Calculated properties

Calculations on AgInSnSe4 [I-4] with HSE06 hybrid DFT yield a calculated minimum vertical gap between the valence and conduction bands of 1.62 eV.
Calculations on Zn4OS3 [P-43m] with HSE06 hybrid DFT yield a calculated minimum vertical gap between the valence and conduction bands of 2.31 eV.
Calculations on Ge3Te2Se [P-3m1] with HSE06 hybrid DFT yield a calculated minimum vertical gap between the valence and conduction bands of 0.42 eV and a calculated fundamental gap including spin–orbit effects of 0.27 eV.
Calculations on SrSmAlO4 [I4mm] with HSE06 hybrid DFT (remark: 4f levels left out) yield a calculated minimum vertical gap between the valence and conduction bands of 5.20 eV and a calculated fundamental gap including spin–orbit effects of 4.91 eV.
Calculations on beta-C2S [P21/c] with HSE06 hybrid DFT yield a calculated minimum vertical gap between the valence and conduction bands of 6.64 eV.
Calculations on Bi4TeS5 [P21/m] with HSE06 hybrid DFT yield a calculated minimum vertical gap between the valence and conduction bands of 1.72 eV.
With HSE06 hybrid DFT, we obtain for praseodymium zirconate pyrochlore (remark: 4f levels left out) a calculated minimum vertical gap between the valence and conduction bands of 5.33 eV and a calculated fundamental gap including spin–orbit effects of 5.28 eV.
With HSE06 hybrid DFT, we obtain for Sn2OF2 [C2/m] a calculated minimum vertical gap between the valence and conduction bands of 3.28 eV and a calculated fundamental gap including spin–orbit effects of 3.11 eV.
Calculations on orthorhombic potassium magnesium chloride with HSE06 hybrid DFT yield a calculated minimum vertical gap between the valence and conduction bands of 6.27 eV.
Calculations on Ra2Ta2O7 [Cmcm] with HSE06 hybrid DFT yield a calculated minimum vertical gap between the valence and conduction bands of 4.52 eV, a calculated fundamental gap including spin–orbit effects of 4.42 eV, a mass density of 9.16 g cm⁻³ and an energy above the lowest-energy combination of other phases of 30 meV atom⁻¹.
With HSE06 hybrid DFT, we obtain for Cd4ZnS5 [I-4] a calculated minimum vertical gap between the valence and conduction bands of 2.27 eV, a calculated fundamental gap including spin–orbit effects of 2.24 eV, a mass density of 4.62 g cm⁻³ and an energy above the lowest-energy combination of other phases of 7 meV atom⁻¹.
With r2SCAN+rVV10, we obtain for Cd2ZnS3 [Cmc21] a calculated minimum vertical gap between the valence and conduction bands of 1.89 eV.
Calculations on Mg3Al14O24 [Cm] with HSE06 hybrid DFT yield a calculated minimum vertical gap between the valence and conduction bands of 6.63 eV.
With HSE06 hybrid DFT, we obtain for Bi2Mg4O9 [P-3c1] a calculated minimum vertical gap between the valence and conduction bands of 3.03 eV, a calculated fundamental gap including spin–orbit effects of 3.05 eV, a mass density of 6.40 g cm⁻³ and an energy above the lowest-energy combination of other phases of 20 meV atom⁻¹.
Calculations on CuGa3As2Se2 [P-4m2] with r2SCANh yield a calculated minimum vertical gap between the valence and conduction bands of 0.93 eV, a calculated fundamental gap including spin–orbit effects of 0.87 eV, a mass density of 5.43 g cm⁻³ and an energy above the lowest-energy combination of other phases of 10 meV atom⁻¹.
With r2SCAN+rVV10, we obtain for zinc-blende gallium antimonide [F-43m] a calculated minimum vertical gap between the valence and conduction bands of 0.52 eV. When it is measured, the band gap is 0.7 eV (cubic, 300 K).
Calculations on Bi6O8S [R-3] with HSE06 hybrid DFT yield a calculated minimum vertical gap between the valence and conduction bands of 3.22 eV, a calculated fundamental gap including spin–orbit effects of 2.70 eV, a mass density of 8.11 g cm⁻³ and an energy above the lowest-energy combination of other phases of 43 meV atom⁻¹.
Calculations on 3C-gallium(III) phosphide with HSE06 hybrid DFT yield a calculated minimum vertical gap between the valence and conduction bands of 2.87 eV. Experiment gives it a smallest direct gap of 2.88 eV (0 K, optical absorption).
Calculations on NaAl(AsO4)F [C2/c] with HSE06 hybrid DFT yield a calculated minimum vertical gap between the valence and conduction bands of 6.08 eV.
Calculations on Sr6Nb2O11 [P1] with HSE06 hybrid DFT yield a calculated minimum vertical gap between the valence and conduction bands of 5.12 eV.
Calculations on Ag2GeSe2S [Cmc21] with HSE06 hybrid DFT yield a calculated minimum vertical gap between the valence and conduction bands of 1.30 eV and a calculated fundamental gap including spin–orbit effects of 1.05 eV.
With r2SCAN meta-GGA, we obtain for K3IrO4 [I4/mmm] a calculated minimum vertical gap between the valence and conduction bands of 0.34 eV.
Calculations on Cd5TeSe4 [P3m1] with HSE06 hybrid DFT yield a calculated minimum vertical gap between the valence and conduction bands of 0.86 eV. Experiment gives CdSe0.8Te0.2 (alloy, P63mc) a band gap of 1.56 eV (film, optical absorption).
With r2SCAN+rVV10, we obtain for calcium magnesium silicide [Pnma] a calculated minimum vertical gap between the valence and conduction bands of 0.14 eV. Experiment gives CaMgSi (Pnma) a band gap of 0.26 eV (photoemission).